CdZnSeTe in R3m, (11-20) surface, 4.4 Å film by GGA-PBE -> ionisation energy 5.59 eV
defect stannite ZnGa₂S₄, (101) facet, 18.6 Å film by r²SCAN -> electron affinity χ 4.18 eV
SnPtS₂Se₂ in Pm, monoclinic, nanosheet, 3 layers by PET-OMat-S+D3(BJ) (machine-learned potential) -> cleavage energy Ecl 0.51 J/m^2
Cd2ZnSSe2 in Cm by GGA-PBE -> shortest interatomic distance d_min 2.351 angstrom
AgAl in R3̄m, rhombohedral, (112̄0) facet, 10.2 Å film by EAM (force field) -> E_surf 1.13 J/m^2
Sn₂CGe in R3m, rhombohedral, (112̄0) facet, 7.8 Å film by GGA-PBE -> ionisation energy 4.22 eV
MgCd₂O₃ in P3m1, trigonal, (112̄0) facet, 5.1 Å film by GGA-PBEsol -> E_surf 0.93 J/m^2
rutile ZnF₂ in P4₂/mnm, tetragonal by r²SCAN -> mean atomic volume 11.6 Å³ per atom [observed: volume = 11.55 Å³/atom (diffraction)]
In₃Ga₃Se₂STe₃, nanosheet by PET-OMAD-S (machine-learned potential) -> average in-plane Young's modulus of the sheet 45.25 N/m
Pt₃NiGeSi₃ in Pm, monoclinic, Ga incorporated on the Si sublattice (next to 2 Ge, 1 Ni and 5 Pt), 1 in 12 by GGA-PBEsol -> length of lattice vector a 5.491 angstrom, b 3.563 angstrom, lattice constant c 5.930 angstrom, average distance from the impurity site to the 8 nearest atoms 2.630 angstrom, relative change in volume per atom 0.343 %
CoPtGeSi in P2₁, monoclinic, (100) facet, 9.5 Å film by LDA (remark: doubtful: it includes the strain energy of another functional's geometry) -> E_surf 1.13 J/m^2
Bi2Sb2S3Te3, Cl substituting for S (next to 3 Sb) in a sheet, 1 in 6 by HSE (remark: doubtful) -> total spin moment per cell 0.000 μB, maximum site-projected spin moment 0.000 μB
rock-salt MgO, (110) facet, 8.8 Å film by PW91 -> electron affinity χ 2.64 eV [observed: MgO (Fm-3m): electron affinity = 1 eV]
LiAu3 in Pm-3m by MS2 -> Fermi-surface average of vF 8.186 10⁵ m/s
Al₄InGaTe₃Se₃, nanosheet by LDA -> ionisation energy 5.74 eV
antifluorite Mg₂Ge in Fm3̄m, cubic, Al incorporated on the Ge sublattice, 1 in 8 by HSEsol -> calculated E_gap (HOMO-LUMO) 0.000 eV